1. 2H-MoSe2 (P63/mmc), under +3% of biaxial strain in the (0001) plane: mBJ theoretical largest gap near EF 0.713 eV, theoretical occupied-unoccupied gap 0.713 eV; vs experimental value: unstrained MoSe2 (P63/mmc): band gap = 1.11 eV
2. Ag3 Hg1 (1 1 1) (#221), 7.1-Å-thick slab: LDA surface energy 0.9 J/m^2
3. beta-Ga2O3 (C2/m), (001) surface, 22.9 Å film: PBE surface energy 1.0 J/m^2
4. Ga1 Sb1 Se2 Te1 (#160): MACE-MPA-0+D3(BJ) (machine-learned potential) enthalpy of formation -0.3 eV per atom
5. titanium dioxide(B): PBE cell volume per atom 12 Å^3/atom; vs experimental value: TiO2 (P42/mnm): volume = 10.39 Å³/atom (diffraction)
6. Ge2 Mg1 O5 (#7), N_O center (site 2 of 10), substituted fraction x = 1/20: PBE unit-cell edge length a 6.175 angstrom, cell length b 8.276 angstrom, unit-cell parameter c 9.978 angstrom, average nearest-neighbor distance at the 3-coordinate dopant site 1.931 angstrom, volume change per atom 0.179 %
7. La1 O6 Sc2 Y1 (#8): PBEsol me* 1.40 m_e
8. Al2 N1 P1 (#160), at a (0001) biaxial strain of -1.5%, indices referred to the ordered structure's axes: PBE theoretical occupied-unoccupied gap 0.000 eV
9. ScGeSbTe4 (R3m), In substituting for Ge, 1 in 4: SevenNet-l3i5 (machine-learned potential) (remark: doubtful: it includes the strain energy of another functional's geometry) energy of substitution -0.4 eV
10. Ca2 Pt1 Zn1 (0 1 0) (#38), 4.2-Å-thick slab: PBE surface energy 0.6 J/m^2
11. Ruddlesden-Popper barium orthoplumbate (0 0 1), 20.1-Å-thick slab: PBE electron affinity χ 2.8 eV
12. Co2 Pd1 (#164), Fe_Co center, substituted fraction x = 1/18: LDA unit-cell edge length a 2.564 angstrom, unit-cell parameter c 6.151 angstrom, average nearest-neighbor distance at the 12-coordinate dopant site 2.536 angstrom, volume change per atom 0.148 %
13. platinum monogermanide, slab cut parallel to the (010) plane, ca. 7 Å thick, outermost platinum exchanged for cobalt: PBEsol magnetization M 0.1 μB per atom
14. lithium oxide (1 1 1) (#225), 5.3-Å-thick slab: HSE06@PBE theoretical Eg (direct) 4.242 eV
15. D023 ZrAl3 (I4/mmm), (100) surface, 6.0 Å film: PBE average nearest-neighbour interatomic distance 2.840 angstrom, film thickness (nucleus to nucleus) 4.217 angstrom, minimum interatomic distance 2.806 angstrom
16. ordered AlSe0.5S0.5 (#186): HSE06@PBE theoretical Eg (direct) 3.087 eV
17. Cl6 Cs5 Rb1 (#164), V_Cs^{×} center (site 1 of 3), periodic cell with 36 atoms: PBEsol net magnetic moment of the simulation cell (spin only) 1 Bohr magnetons, largest local spin magnetic moment μ_spin 0.117 Bohr magnetons
18. Mg1 O3 Zn2 (#146), V_O^{×} center (site 4 of 4), periodic cell with 24 atoms: r²SCAN average outward displacement of the defect's nearest neighbors -0.204 angstrom, greatest distance moved by any host atom 0.255 angstrom
19. iron monoboride (1 1 0) (#141), 5.1-Å-thick slab: r²SCAN magnetization M 1.0 μB per atom
20. tantalum pentoxide (#65): AM05 theoretical band gap 2.1 eV; vs experimental value: Ta2O5 (phase not stated): band gap = 4.0 eV
21. ordered InTe0.25Se0.625S0.125 (#6), two-dimensional crystal, 2L: PBE0@PBE (remark: doubtful) ionization energy 6.1 eV
22. ordered In0.25Al0.25Ga0.5Sb (#25), Si_Al center, substituted fraction x = 1/4: WC (remark: doubtful: it includes the strain energy of another functional's geometry) energy of substitution 1.3 eV
23. D03 TaW3 (1 1 0), 6.7-Å-thick slab: PBE work function Φ 4.9 eV
24. Ni1 Si2 Ti1 (#123), Si_Ti^{×} center, relative to the pure elements, supercell of 32 atoms: PBE (remark: doubtful: it includes the strain energy of another functional's geometry) formation energy E_f 3.3 eV